Task: estimate the BLYP result for PdGe in #129.
Answer: volume 17.6 Å3/atom
In the lab, PdGe (Pnma) shows a volume of 15.75 Å³/atom (diffraction).

Task: estimate the GFN1-xTB (tight binding) result for In<sub>4</sub>NP<sub>2</sub>As in #25 (remark: without LO-TO splitting).
Answer: ω<sub>max</sub>(Γ) 381 cm⁻¹

Q: What does PET-MAD-S 1.6 (machine-learned potential) give for La<sub>2</sub>RuCuZn<sub>4</sub> in #38?
A: The lowest Γ-point phonon frequency excluding acoustic modes (imaginary reported as negative) is 62.27 cm⁻¹.

Q: What does HSE06 give for LaYPd<sub>2</sub> in #123 (lattice fixed to that of LaYAg<sub>2</sub>)?
A: The mean density of states in a window of roughly ±0.2 eV centred on E<sub>F</sub> is 0.667 states/eV per atom and the average Fermi velocity is 5.620 10⁵ m/s.

Task: estimate the r2SCAN+SOC result for TaTiZnGa in #119.
Answer: volume 15.5 Å3/atom

Q: What does PBEsol give for zinc-blende Si<sub>0.5</sub>Ge<sub>0.5</sub> (under 1.5 GPa pressure)?
A: The ν (Hill average) is 0.228, the longitudinal acoustic velocity (polycrystalline average) is 6.422 km/s, the v<sub>t</sub> (polycrystal) is 3.811 km/s and the elastic-constant Debye temperature T<sub>D</sub> is 456.4 K.

Task: estimate the r2SCAN+D4 result for 3C-Ag (biaxially strained by +0.75% in the (110) plane).
Answer: volume 17.2 Å3/atom
Measurements on unstrained Ag (Fm-3m) find a volume of 17.05 Å³/atom (293 K, diffraction).

Task: estimate the PET-OMat-S (machine-learned potential) result for ZrTiGe in #139.
Answer: compression modulus 121 GPa

Task: estimate the PBEsol0 result for Sc3GaN4 in Pmmm (+1.6% biaxial strain in the (010) plane).
Answer: calculated E<sub>gap</sub> 2.17 eV

Q: What does PBEsol give for Ba<sub>6</sub>SSe<sub>3</sub>Te<sub>2</sub> in #12?
A: The ε<sub>∞</sub> (isotropic average) is 5.728 and the n<sub>avg</sub> (long-wavelength limit, mean over directions) is 2.393.

Task: estimate the LDA result for CaMg2Sb2 in P-3m1 (+2% biaxial strain in the (0001) plane).
Answer: volume 27.4 Å3/atom
In the lab, unstrained CaMg2Sb2 (P-3m1) shows a volume of 28.51 Å³/atom (diffraction).

Task: estimate the r2SCAN result for MoCu2 in I4/mmm.
Answer: E<sub>form</sub> 0.19 eV per atom